When orthorhombic Zr₃Mn₆P₅ [Pmmn, No. 59] is calculated with r²SCAN, the volume per atom is 14 A^3/atom.

We ran r2SCAN+U+rVV10 on monoclinic MnHCO₃ [P2₁/c, No. 14] and found that its volume per atom is 10 A^3/atom. Experiment gives it a volume of 10.39 Å³/atom (120 K, diffraction).

When monoclinic ZrTiNi₂Sn₂ [Pm, No. 6] is calculated with r²SCAN, the volume per atom is 18 A^3/atom.

We ran r²SCAN on tetragonal Pt₅Sn₂ [P4/mmm, No. 123] and found that its volume per atom is 18 A^3/atom.

We ran r²SCAN on rhombohedral Ti₂NbN [R3̄m, No. 166] and found that its volume per atom is 14 A^3/atom.

When hexagonal Pd₆GaSb₂ [P6̄2m, No. 189] is calculated with r²SCAN, the volume per atom is 16 A^3/atom.

When orthorhombic K₂PdTe₂ [Immm, No. 71] is calculated with r2SCAN+rVV10, the volume per atom is 32 A^3/atom.

When Ba2YTaO6 [I4/m] is calculated with r²SCAN, the volume per atom is 15 A^3/atom.

When Ba2Sr2Pt [P4/mmm] is calculated with r²SCAN, the volume per atom is 49 A^3/atom.

When monoclinic Rb₂Pu₃MoO₁₂ [C2, No. 5] is calculated with r²SCAN, the volume per atom is 18 A^3/atom.

When BaRhAl2 [Pnma] is calculated with r²SCAN, the volume per atom is 23 A^3/atom.

When orthorhombic NaAuUSe₃ [Cmcm, No. 63] is calculated with r2SCAN+rVV10, the volume per atom is 25 A^3/atom.